Compound  Symmetry  System  experiment  Method  Remark  Result
ordered GaTe0.5Se0.5  -  two-dimensional (2D) nanosheet, bilayer, 0° twist, Te atop Se  -  PBE+D3(BJ)  doubtful  ionization potential 5.45 eV
MgInSiN3  Cc  -  -  DFT (PBEsol)  -  mean electron mass 0.28 electron masses
ordered Hg0.5Zn0.5S0.5Te0.5  P3m1  -  -  Stillinger-Weber (force field)  -  elastic constant C44 21.65 GPa; highest zone-centre vibration of the computed cell 399.5 cm⁻¹
BaSrO4  P4/mmm  1 + 1 superlattice  -  r2SCAN meta-GGA  -  energy of formation -2.06 eV per atom
BaAsBr  Cc  -  -  SevenNet-l3i5 (machine-learned potential)  -  volume 34.3 Å³ per atom
HgCuLi2Sb2  P3m1  superlattice period 1 + 1  -  rSCAN  -  density of states within about 0.4 eV of the Fermi level 0.281 states/eV per atom
ordered Na0.5Li0.5AsSe2  Cm  superlattice period 2 + 2  -  DFT (PBEsol)  -  mean distance from Li to its 6 nearest neighbours 2.776 Å; mean distance from Na to its 6 nearest neighbours 2.891 Å
BiAgBa  P63/mmc  -  volume = 32.39 Å³/atom (diffraction)  PBE+rVV10L  -  volume 33.1 Å³ per atom
ordered SnTe0.5S1.5  C2  -  -  DFT (PBEsol)  -  energy of formation -0.24 eV per atom
AlGaScBP4  Pm  superlattice period 1 + 1  -  DFT (PBE)  -  calculated band gap 0.76 eV
silver aluminum telluride  P3m1  -  -  DFT-LDA  -  energy of formation -0.18 eV per atom
ordered RhSi0.5Ge0.5  Pmc21  superlattice period 1 + 1  -  r2SCAN meta-GGA  -  density 8.874 g/cm³; mean distance to the nearest neighbour 2.427 Å; lattice constant a 3.169 Å; lattice constant b 6.448 Å; lattice constant c 5.613 Å; mean distance from Ge to its 8 nearest neighbours 2.557 Å
SnTaSrBaO6  P4/mmm  superlattice period 2 + 2  -  SCAN  doubtful: it includes the strain energy of another functional's geometry  energy of formation -2.83 eV per atom
ordered AlSb0.5As0.5  P-4m2  superlattice period 1 + 1  -  DFT (PBE)  -  volume 26.8 Å³ per atom
CuZnO2  P3m1  -  -  MACE-MPA-0 (machine-learned potential)  -  volume 12.1 Å³ per atom
NiFeHf  Imma  superlattice period 1 + 1  -  LAK  -  density of states within about 0.4 eV of the Fermi level 0.813 states/eV per atom; spin polarisation near the Fermi level -33.39 %; largest spin moment on one atom 2.624 μB
SnGe2  Imma  -  -  r2SCAN meta-GGA  -  density of states within about 0.4 eV of the Fermi level 0.088 states/eV per atom
PtNiCo2Ge2Si2  Pmm2  superlattice period 1 + 1  -  PET-OMat-S (machine-learned potential)  doubtful  elastic constant C44 87.78 GPa; Poisson's ratio (Hill average) 0.349
ZrTi2VSi2Ge2  Pmm2  1 + 1 superlattice  -  DFT (PBEsol)  -  mean distance from Ge to its 12 nearest neighbours 2.837 Å
CdCl2  -  sheet, two layers, parallel, Cl over Cl  -  DFT-LDA  -  ionization potential 7.99 eV
ordered Na0.5Li0.5NbO3  R3  -  -  DFT-LDA  -  energy of formation -2.90 eV per atom
TaSiC2  I-42d  -  -  DFT-LDA  doubtful: it includes the strain energy of another functional's geometry  energy of formation 0.15 eV per atom
PbSe  -  sheet, two layers, turned 180°, Pb over Pb  -  r2SCAN meta-GGA  doubtful  ionization potential 6.32 eV
Cu2Sb-type manganese aluminum germanide  -  -  -  SevenNet-0 (machine-learned potential)  -  energy of formation -0.24 eV per atom